Crystal; Space group; System; Method; Remark; V/N [Å3/atom]; experiment
ordered Hf0.5Ti0.5O2; P21/c, No. 14; -2% uniaxial strain along [100]; DFT-PBEsol; -; 11.3; -
In2GaAlO6; P-6m2; -; SevenNet-0 (machine-learned potential); -; 11.6; -
O3SeTa2; P3m1, No. 156; -; optB88-vdW; -; 14.6; -
S2Se6SnZr3; Pm, No. 6; -; PBE+D3(BJ); -; 24.2; -
inverse perovskite Ba3PbO; Pm-3m; -; optB88-vdW; -; 33.4; volume 32.54 Å³/atom (diffraction)
Er3Fe4Ge4; Immm, No. 71; -; DFT-PBE; -; 17.0; -
CoCuNi; I4mm, No. 107; -; PET-OMat-S (machine-learned potential); -; 11.1; -
ordered Ba0.8Ca0.2ZrO3; Cmmm, No. 65; +1% uniaxial strain along [001]; DFT-PBE; -; 15.0; -
MgZr; Pm-3m, No. 221; -; WC; -; 21.3; -
BaTiO3; Amm2; -1.2% biaxial strain in the (001) plane; rigid-ion Morse (force field); doubtful; 12.6; unstrained BaTiO3 (Amm2): volume 12.85 Å³/atom (diffraction)
CCu2OV6; P4/mmm, No. 123; +3% biaxial strain in the (001) plane; PET-OMAD-S (machine-learned potential); -; 12.1; -
B2 AlRu; Pm-3m; -; DFT-PBEsol; -; 13.2; volume 13.39 Å³/atom (diffraction)
CoPtNi2Si4; P21/m; -1.6% biaxial strain in the (001) plane; SevenNet-0 (machine-learned potential); -; 12.7; -
ZrGeTe4; Cmc21; -; DFT (LDA); -; 27.7; volume 29.04 Å³/atom (150 K, diffraction)
SrTiO3 (STO); P3m1, No. 156; -; DFT-PBEsol; -; 12.3; SrTiO3 (Pm-3m): volume 11.91 Å³/atom (diffraction)
AlAs3In2; I-4m2, No. 119; -1.2% biaxial strain in the (110) plane; PET-OMat-S (machine-learned potential); -; 27.1; -
Si6TaW2; Fmmm, No. 69; -; SevenNet-0 (machine-learned potential); -; 14.1; -
TaWCo6; P-6m2; -; DFT (r2SCAN); -; 11.4; -
AlIn2O6Sc; P4/mmm, No. 123; -; PW91; -; 11.7; -
AlGa2O6Sc; Cm, No. 8; at 3 GPa; DFT-PBE; -; 10.4; -
ordered Ge0.75Si0.25; P3m1, No. 156; +0.75% biaxial strain in the (0001) plane; DFT (LDA); -; 21.4; -
Cr; Fm-3m; -; PET-OMat-S (machine-learned potential); -; 11.8; volume 12.46 Å³/atom (diffraction)
S4SnTi; P-3m1, No. 164; -; PBE+D3(BJ); -; 20.4; -
β-bismuth monoiodide; C2/m, No. 12; +1% uniaxial strain along [100]; r2SCAN+D3(BJ); -; 41.0; unstrained BiI (C2/m): volume 39.78 Å³/atom (diffraction)